Simulation summary

| compound | space group | system | functional | remark | result | measured |
|---|---|---|---|---|---|---|
| ordered In<sub>0.75</sub>Al<sub>0.25</sub>Bi | No. 111 | - | r2SCAN+rVV10 | - | shear modulus 14 GPa; tensile modulus 36 GPa | - |
| InAlSnO<sub>4</sub> | No. 129 | - | r2SCAN+rVV10 | - | average volume per atom 15.3 Å³ per atom | - |
| BaTa<sub>3</sub>Zn<sub>5</sub> | No. 164 | - | r²SCAN | the magnetic order is undecided | net spin moment 0.03 μ_B/atom | - |
| CeNb<sub>2</sub>Sb<sub>4</sub> | No. 57 | - | r2SCAN+rVV10 | - | net spin moment 0.00 μ_B/atom | - |
| Cu<sub>2</sub>ScAlO<sub>4</sub> | No. 149 | - | r²SCAN | - | enthalpy of formation -2.40 eV atom⁻¹ | - |
| Ba<sub>4</sub>Sm<sub>4</sub>Zn<sub>4</sub>Mn<sub>2</sub>Fe<sub>2</sub>O<sub>21</sub> | No. 115 | - | r2SCANh | - | average volume per atom 12.7 Å³ per atom | - |
| CuNiO<sub>3</sub> | No. 65 | - | r²SCAN | - | calculated band gap 0.00 eV | - |
| BiICl<sub>2</sub>(041) surface | No. 63 | - | r2SCAN+rVV10 | - | surface energy γ 0.18 J/m^2 | - |
| ScIr<sub>2</sub> | No. 155 | no spin | r²SCAN | - | average volume per atom 16.6 Å³ per atom | ScIr2 (Fd-3m): volume = 16.53 Å³/atom (diffraction) |
| Ga3AlO3 | P63/mmc | - | r²SCAN | - | calculated band gap 0.00 eV | - |
| Cu9CoO5 | P2/c | - | r2SCAN+rVV10 | - | average volume per atom 12.6 Å³ per atom | - |
| Mn<sub>2</sub>MoO<sub>5</sub> | No. 141 | - | r²SCAN | - | K<sub>0</sub> 101 GPa | - |